Calculated properties

r²SCAN+rVV10 run on CsRbNa2Br4 [P2/m, No. 10] finished: Na–Br nearest-neighbor distance = 3.00 angstrom, Rb–Br nearest-neighbor distance = 3.42 angstrom, Cs–Br nearest-neighbor distance = 3.48 angstrom
r²SCAN+U run on LiCuCrF6 [C2/c, No. 15] finished: net magnetic moment μ = 0.2 μB/atom
r²SCAN+rVV10 run on Sn5BiSb4 [I4/mmm, No. 139] finished: Sn–Sb nearest-neighbor distance = 3.01 angstrom, Sn–Bi nearest-neighbor distance = 3.08 angstrom
r²SCAN shifted to the HSE06 gap run on Zr2ON2 [P1, No. 1] finished: direct absorption edge (α = 1 μm⁻¹) = 3.38 eV, calculated absorption onset relative to the band gap = 0.55 eV, direct absorption edge (α = 10 μm⁻¹) = 3.90 eV, α at 589 nm (direct transitions only) = 0.00 per μm, ideal solar cell efficiency for a 0.5 μm thick absorber with direct absorption only = 2.5 %
DFT-r2SCAN run on PbCuVO4(OH) [Pnma, No. 62] finished: B/G ratio = 2.41, longitudinal speed of sound = 4.50 km s⁻¹, transverse speed of sound = 2.33 km s⁻¹, Debye-averaged speed of sound = 2.60 km s⁻¹, ΘD = 339 K, κph,min = 0.97 W/(m·K)
DFT-r2SCAN run on LaAg2Sn2 [C2/m, No. 12] finished: reflectivity for light of wavelength 450 nm = 53 %, reflectivity for light of wavelength 550 nm = 53 %, reflectivity for light of wavelength 633 nm = 55 %, reflectivity for light of wavelength 650 nm = 55 %
r²SCAN+U run on Pb2MnReO6 [I4mm, No. 107] finished: mean Pb Bader volume = 21.1 Å^3, mean Mn Bader volume = 10.3 Å^3, mean Re Bader volume = 9.5 Å^3, mean O Bader volume = 12.9 Å^3
DFT-r2SCAN run on Sr3Ru4Ga4 [I-43m, No. 217] finished: real permittivity ε′ at 633 nm = -7.4, optical dielectric constant (imaginary part, 633 nm) = 12
DFT-r2SCAN run on Sc3RhSi3 [Pnma, No. 62] finished: incompressibility = 127 GPa
DFT-r2SCAN run on Mg14ZnSn [P-6m2, No. 187] finished: σ_abs/V for a small spherical nanoparticle in water at λ = 400–700 nm = 5.2 μm²/μm³, σ_abs/V for a small spherical nanoparticle in water at λ = 700–1350 nm = 1.4 μm²/μm³
DFT-HSE06 run on Ca4SbI5 [C2/m, No. 12] finished: calculated VBM–CBM gap = 2.2 eV
DFT-r2SCAN run on TlNiIO6 [P312, No. 149] finished: (ρλ)_max (worst transport axis) = 321 ×10⁻¹⁶ Ω m²
DFT-r2SCAN run on Y5AgSn3 [P6_3/mcm, No. 193] finished: Y-4d N(EF) per eV per Y atom = 0.91, Ag-4d N(EF) per eV per Ag atom = 0.029, Sn-5s N(EF) per eV per Sn atom = 0.009, Sn-5p N(EF) per eV per Sn atom = 0.12
DFT-r2SCAN run on TaNbIn [I4mm, No. 107] finished: mean Ta Bader volume = 19.1 Å^3, mean Nb Bader volume = 17.7 Å^3, mean In Bader volume = 21.0 Å^3
DFT-r2SCAN run on ordered Ta2.5Nb0.5Rh [P-4m2, No. 115] finished: interband ε2 at 3 eV = 17, interband ε2 at 5 eV = 9.9
r²SCAN+U run on LaNiO3 [P4/mbm, No. 127] (remark: metallic, and in good metals electrons carry most of the heat) finished: B/G ratio = 1.88, longitudinal speed of sound = 6.53 km s⁻¹, transverse speed of sound = 3.65 km s⁻¹, Debye-averaged speed of sound = 4.06 km s⁻¹, ΘD = 538 K, κph,min = 1.5 W/(m·K) [experimental value: LaNiO3 (rhombohedral perovskite, R-3c): Debye temperature 373 K (calorimetric, low-temperature specific heat)]